Computed values

* Ag1 P2 Se6 V1 (space group C2), 2D sheet, 2 layers: DFT-PBE highest spin moment of any atom 2.065 Bohr magnetons
* Al4 Co2 Cu1 Ni1 Ru4 (space group C2/m): SevenNet-l3i5 (machine-learned potential) E_f -0.35 eV atom⁻¹
* LiBe2PbGe (space group P4/nmm): DFT-PBE a 3.916 Å, lattice parameter c 11.12 Å, crystal density 5.936 g/cm3, avg. NN distance r_NN 2.563 Å, minimum distance between any two atoms 2.404 Å
* Ge3 Si2 Sn1 (space group Imm2), (010) face, 12.1 Å film, hydrogen-capped: GLLB-SC calculated band gap 1.04 eV
* Co2 Si2 Th1 (space group I4/mmm), (100) face, 4.0 Å film: DFT-r2SCAN calculated band gap 0.00 eV
* Cd3 Se1 Te2 (space group I4̄m2): HSE06@PBE calculated direct gap E_g,dir 1.327 eV
* perovskite-type RbNbO₃ (space group Amm2), neutral V_Rb center, 30-atom cell: DFT-r2SCAN average outward movement of the atoms coordinating the defect site 0.007 Å, maximum atomic displacement in the host lattice 0.089 Å
* Hf1 P1 (space group Fm3̄m), (001) face, 7.9 Å film: DFT (LDA) electronic DOS in a window of about ±0.2 eV centered on the Fermi energy 0.455 states/eV per atom
* delta-TiH₂ (space group Fm3̄m), (110) face, 7.8 Å film: DFT-PBEsol (remark: doubtful: it includes the strain energy of another functional's geometry) γ_surf 1.87 J/m2
* Al1 Ga1 In1 N3 (space group P2₁): DFT-PBEsol E_f -0.71 eV atom⁻¹
* Mg1 N2 Ru1 (space group R3m), neutral V_N center (next to 1 Mg and 3 Ru), 28-atom cell: DFT-PBE electronic DOS in a window of about ±0.4 eV centered on the Fermi energy 0.498 states/eV per atom
* ordered Hf₀.₂₅Zr₀.₇₅O₂ (space group P4̄2m), neutral V_Zr center (site 1 of 2), 24-atom cell: AM05 net μ_spin per cell 4 Bohr magnetons, highest spin moment of any atom 0.554 Bohr magnetons
* BiMnO3 (space group R3c): DFT-PBEsol cell volume per atom 12.0 Å³ per atom
* ordered Sc₀.₅Al₀.₅N (space group P3m1): MACE-MPA-0 (machine-learned potential) cell volume per atom 12.4 Å³ per atom
* Pt3 Se4 Te2, 2D sheet: DFT-HSE06 E_vac − E_CBM 4.09 eV
* ordered W₀.₅Mo₀.₅B₂ (space group R3m), C_B center (site 3 of 4), 6.25% C: revPBE electronic DOS in a window of about ±0.4 eV centered on the Fermi energy 0.290 states/eV per atom
* Hf1 Mg1 O8 Ta2 (space group P2), neutral Liᵢ center, 24-atom cell, from the pure elements: PET-OMat-S+D3(BJ) (machine-learned potential) energy of formation -0.71 eV
* Li2TaNbO6 (space group C2): DFT-PBEsol E_f -2.66 eV atom⁻¹
* Fe1 Ge1 Si1 (space group Ima2), (010) face, 11.4 Å film: DFT-PBEsol avg. NN distance r_NN 2.370 Å, film thickness measured between the outermost atomic centers 10.42 Å, minimum distance between any two atoms 2.277 Å
* Bi1 K1 S2 (space group P4/mmm), (110) face, 17.8 Å film: DFT-PBEsol E_vac − E_CBM 4.20 eV
* HfTiSi2 (space group Pmc21), (010) surface, 5.1 Å film: RPBE electronic DOS in a window of about ±0.2 eV centered on the Fermi energy 1.077 states/eV per atom
* Al2 Ga1 N3 (space group Pm): HSE06@PBE calculated widest DOS gap near the Fermi level E_F 4.324 eV, calculated electronic gap between occupied and empty levels 4.324 eV; vs experiment: Al2 Ga1 N3 (alloy, P63mc): band gap = 4.87 eV (film, optical transmittance and reflectance)
* Pb1 Se2 Zn1 (space group R3m), 2D sheet, 4 layers: MS2 calculated band gap 0.90 eV
* ordered Mg₀.₂₅Cd₀.₇₅O (space group Pm3̄m): DFT-PBEsol crystal density 7.136 g/cm3, avg. NN distance r_NN 2.313 Å, a 4.626 Å, average bond length from Mg to its 6 closest atoms 2.313 Å, average bond length from Cd to its 6 closest atoms 2.313 Å